Calculated properties

Task: estimate the MACE-MPA-0 (machine-learned potential) result for V6PdSi (Pm-3) (remark: without LO-TO splitting).
Answer: maximum zone-center phonon frequency (no LO-TO splitting) 293 1/cm

Q: What does PET-OMat-S (machine-learned potential) give for HfSn3S8 (R-3m, #166) (remark: without LO-TO splitting)?
A: The maximum zone-center phonon frequency (no LO-TO splitting) is 317 1/cm.

Q: What does MACE-MPA-0 (machine-learned potential) give for GeTiO3 (Amm2, #38) (remark: without LO-TO splitting)?
A: The maximum zone-center phonon frequency (no LO-TO splitting) is 621 1/cm.

Task: estimate the PET-OMAD-S+D3(BJ) (machine-learned potential) result for ordered GaTe0.5Se0.5 (P-3m1, #164) (+3.6% (0001) biaxial strain, out-of-plane dimension fixed) (remark: without LO-TO splitting).
Answer: maximum zone-center phonon frequency (no LO-TO splitting) 279 1/cm

Q: What does r2SCAN give for NaCuSe (P4/nmm, #129) (+2.4% uniaxial strain parallel to [110]) (remark: without LO-TO splitting)?
A: The maximum zone-center phonon frequency (no LO-TO splitting) is 197 1/cm.

Q: What does SevenNet-l3i5+D3(BJ) (machine-learned potential) give for Al4As3Bi (P3m1, #156) (remark: without LO-TO splitting)?
A: The maximum zone-center phonon frequency (no LO-TO splitting) is 345 1/cm.

Q: What does SevenNet-0 (machine-learned potential) give for LuTbMn4 (F-43m, #216) (remark: without LO-TO splitting)?
A: The maximum zone-center phonon frequency (no LO-TO splitting) is 231 1/cm.

Task: estimate the PET-OMAD-S (machine-learned potential) result for Cs2TeCl6 (cesium tellurium chloride) (Fm-3m, #225) (in the Rb2TeCl6 lattice) (remark: without LO-TO splitting).
Answer: maximum zone-center phonon frequency (no LO-TO splitting) 285 1/cm
Experiment gives unstrained Cs2TeCl6 (Fm-3m) a highest zone-centre phonon of 289 cm⁻¹ (single crystal, Raman).

Task: estimate the MACE-MPA-0 (machine-learned potential) result for BaPbZr2O6 (I4mm, #107) (remark: without LO-TO splitting).
Answer: maximum zone-center phonon frequency (no LO-TO splitting) 757 1/cm

Task: estimate the vdW-DF-cx result for NbN (Fm-3m) (remark: without LO-TO splitting).
Answer: maximum zone-center phonon frequency (no LO-TO splitting) 399 1/cm

Task: estimate the r2SCAN result for stannite Cu2CdSiTe4 (remark: without LO-TO splitting).
Answer: maximum zone-center phonon frequency (no LO-TO splitting) 352 1/cm

Q: What does vdW-DF-cx give for InGaSe2 (P4/mmm) (remark: without LO-TO splitting)?
A: The maximum zone-center phonon frequency (no LO-TO splitting) is 155 1/cm.

Task: estimate the PBEsol result for β-NiZn (Pm-3m) (remark: without LO-TO splitting).
Answer: maximum zone-center phonon frequency (no LO-TO splitting) 251 1/cm

Q: What does PBE+D3(BJ) give for MoSTe (R3m) (remark: without LO-TO splitting)?
A: The maximum zone-center phonon frequency (no LO-TO splitting) is 414 1/cm.

Task: estimate the PBEsol result for MgPbS2 (Pmmn, #59) (-1% uniaxial strain parallel to [100]) (remark: without LO-TO splitting).
Answer: maximum zone-center phonon frequency (no LO-TO splitting) 276 1/cm

Task: estimate the PET-MAD-S 1.6 (machine-learned potential) result for ordered CdSe0.5Te0.5 (P3m1, #156) ((11-20) biaxial strain, ε = -1%) (remark: without LO-TO splitting).
Answer: maximum zone-center phonon frequency (no LO-TO splitting) 172 1/cm

Q: What does PBE give for chalcopyrite copper gallium diselenide (I-42d, #122) ((001) biaxial strain, ε = +0.5%) (remark: without LO-TO splitting)?
A: The maximum zone-center phonon frequency (no LO-TO splitting) is 228 1/cm.
In the lab, unstrained CuGaSe2 (chalcopyrite, I-42d) shows a highest zone-centre phonon of 273 cm⁻¹ (single crystal, E mode, Raman).

Task: estimate the EAM (force field) result for α-titanium (P63/mmc, #194) (uniaxial [0001] strain of +2.25%, laterally clamped) (remark: without LO-TO splitting).
Answer: maximum zone-center phonon frequency (no LO-TO splitting) 293 1/cm

Task: estimate the PBEsol result for In6PAs5 (P3m1) (-1.2% biaxial strain in the (0001) plane) (remark: without LO-TO splitting).
Answer: maximum zone-center phonon frequency (no LO-TO splitting) 311 1/cm

Task: estimate the MACE-MPA-0 (machine-learned potential) result for ordered Sn0.4Si0.6C (R3m, #160) (remark: without LO-TO splitting).
Answer: maximum zone-center phonon frequency (no LO-TO splitting) 917 1/cm

Q: What does LDA give for C54 TiSi2 (Fddd) (at 12 GPa) (remark: without LO-TO splitting)?
A: The maximum zone-center phonon frequency (no LO-TO splitting) is 493 1/cm.

Q: What does PBE give for CaCdF4 (P4/mmm, #123) ((100) biaxial strain, ε = -0.8%) (remark: doubtful; without LO-TO splitting)?
A: The maximum zone-center phonon frequency (no LO-TO splitting) is 383 1/cm.

Task: estimate the EAM (force field) result for Fe6PtPd (P4/mmm, #123) (remark: without LO-TO splitting).
Answer: maximum zone-center phonon frequency (no LO-TO splitting) 254 1/cm

Q: What does PET-MAD-S 1.6 (machine-learned potential) give for In2O (Pn-3m) (remark: without LO-TO splitting)?
A: The maximum zone-center phonon frequency (no LO-TO splitting) is 375 1/cm.

Q: What does PET-MAD-S 1.6+D3(BJ) (machine-learned potential) give for AlN (aluminum nitride) (Fm-3m, #225) (remark: without LO-TO splitting)?
A: The maximum zone-center phonon frequency (no LO-TO splitting) is 466 1/cm.
In the lab, AlN (F-43m) shows a highest zone-centre phonon of 646 cm⁻¹ (film, infrared spectroscopic ellipsometry).

Task: estimate the PBE result for LiCaF3 (Pm-3m) (remark: without LO-TO splitting).
Answer: maximum zone-center phonon frequency (no LO-TO splitting) 535 1/cm

Task: estimate the CHGNet 0.3.0 (machine-learned potential) result for SnSrFeBiO6 (F-43m, #216) (remark: not the ground state; without LO-TO splitting).
Answer: maximum zone-center phonon frequency (no LO-TO splitting) 678 1/cm

Task: estimate the EAM (force field) result for α-zirconium (P63/mmc, #194) ((10-10) biaxial strain, ε = +3%) (remark: without LO-TO splitting).
Answer: maximum zone-center phonon frequency (no LO-TO splitting) 182 1/cm

Task: estimate the PET-OMat-S (machine-learned potential) result for HfTi3C3N (R3m) (remark: without LO-TO splitting).
Answer: maximum zone-center phonon frequency (no LO-TO splitting) 691 1/cm

Q: What does PBEsol give for zinc-blende gallium antimonide (F-43m, #216) (in the GaBi lattice) (remark: without LO-TO splitting)?
A: The maximum zone-center phonon frequency (no LO-TO splitting) is 191 1/cm.
In experiments on unstrained GaSb (zinc blende, F-43m), the highest zone-centre phonon is 225.6 cm⁻¹ (Raman scattering).

Task: estimate the LDA result for Si3Ge2Sn (P3m1) (+3.6% biaxial strain in the (0001) plane, other dimensions held) (remark: without LO-TO splitting).
Answer: maximum zone-center phonon frequency (no LO-TO splitting) 404 1/cm

Q: What does rigid-ion Morse (force field) give for ordered Mg0.2Zn0.8O (Cm, #8) (remark: without LO-TO splitting)?
A: The maximum zone-center phonon frequency (no LO-TO splitting) is 652 1/cm.